LDA predicts that In3GaN4 (P63mc) (+2% biaxial strain in the (10-10) plane) has a cell volume per atom of 14.3 Å^3/atom. LDA predicts that MnSnBi (Fmmm) has a cell volume per atom of 21.0 Å^3/atom. PET-MAD-S 1.6 (machine-learned potential) gives SrPSe3 (P21/c) (-1.5% biaxial strain in the (001) plane) a cell volume per atom of 26.9 Å^3/atom. When unstrained SrPSe3 (P21/c) is measured, the volume is 26.68 Å³/atom (diffraction). PET-MAD-S 1.6 (machine-learned potential) predicts that Y<sub>3</sub>Sc<sub>4</sub>GaN<sub>8</sub> (Pmmm) ([100] axis strained uniaxially by -2%) has a cell volume per atom of 12.3 Å^3/atom. PET-OMat-S+D3(BJ) (machine-learned potential) gives Zr<sub>3</sub>Si<sub>3</sub>N<sub>8</sub> (Imm2) a cell volume per atom of 11.5 Å^3/atom. GGA-PBE predicts that Bi<sub>2</sub>RuFeO<sub>6</sub> (Pmm2) (remark: doubtful) has a cell volume per atom of 14.0 Å^3/atom. PET-OMat-S (machine-learned potential) gives Co<sub>2</sub>OTe (P3m1) (remark: doubtful: it relaxed to a cell whose proportions differ from the given one's by over 8%) a cell volume per atom of 17.3 Å^3/atom. MACE-MPA-0+D3(BJ) (machine-learned potential) gives In4PAsSb2 (P3m1) (-0.75% biaxial strain in the (0001) plane) a cell volume per atom of 30.5 Å^3/atom. GGA-PBEsol predicts that Ce<sub>2</sub>HfO<sub>6</sub> (Immm) has a cell volume per atom of 12.2 Å^3/atom. PET-OMat-S (machine-learned potential) gives Zr<sub>4</sub>Ti<sub>2</sub>NbMoSi<sub>8</sub> (Cm) ([010] axis strained uniaxially by -1.6%) a cell volume per atom of 16.2 Å^3/atom. PET-OMat-S (machine-learned potential) gives Li<sub>3</sub>Au (Fm-3m) a cell volume per atom of 15.5 Å^3/atom. Experiment gives it a volume of 15.64 Å³/atom (diffraction). revTPSS gives B<sub>2</sub>NSb (P3m1) a cell volume per atom of 11.9 Å^3/atom. PET-OMat-S+D3(BJ) (machine-learned potential) gives TiSi<sub>2</sub>O<sub>6</sub> (C222) a cell volume per atom of 15.8 Å^3/atom. r2SCAN+rVV10 gives Tl<sub>4</sub>Ga<sub>4</sub>SSe<sub>7</sub> (Pm) (biaxially strained by +2% in the (001) plane) a cell volume per atom of 27.7 Å^3/atom. GGA-PBEsol gives Cd3ZnTe2Se2 (Amm2) a cell volume per atom of 29.6 Å^3/atom. MACE-MPA-0 (machine-learned potential) gives NiFe (R-3m) ([11-20] axis strained uniaxially by -1%) a cell volume per atom of 11.4 Å^3/atom. In experiments on unstrained NiFe (P4/mmm), the volume is 11.49 Å³/atom (diffraction). r²SCAN predicts that fluorite-type cobalt disilicide (Fm-3m) (biaxially strained by -1% in the (001) plane) has a cell volume per atom of 12.4 Å^3/atom. In the lab, unstrained CoSi2 (Fm-3m) shows a volume of 12.87 Å³/atom (diffraction). GFN1-xTB (tight binding) predicts that corundum-type Ti2O3 (R-3c) has a cell volume per atom of 9.5 Å^3/atom. In the lab, it shows a volume of 10.53 Å³/atom (diffraction). revTPSS predicts that zinc-blende SiGe (P = 2 GPa) has a cell volume per atom of 21.0 Å^3/atom. rigid-ion Morse (force field) gives LiNbO3-type magnesium metastannate a cell volume per atom of 11.2 Å^3/atom. GGA-PBEsol gives HfZr<sub>3</sub>O<sub>8</sub> (Pm-3m) a cell volume per atom of 10.7 Å^3/atom. GGA-PBE gives PdNiGe (P6<sub>3</sub>/mmc) a cell volume per atom of 14.1 Å^3/atom. GGA-PBEsol predicts that LaInOTe (R3m) has a cell volume per atom of 25.5 Å^3/atom. GFN1-xTB (tight binding) predicts that W<sub>2</sub>MoNbSe<sub>8</sub> (P3m1) (P = 4 GPa) has a cell volume per atom of 17.6 Å^3/atom.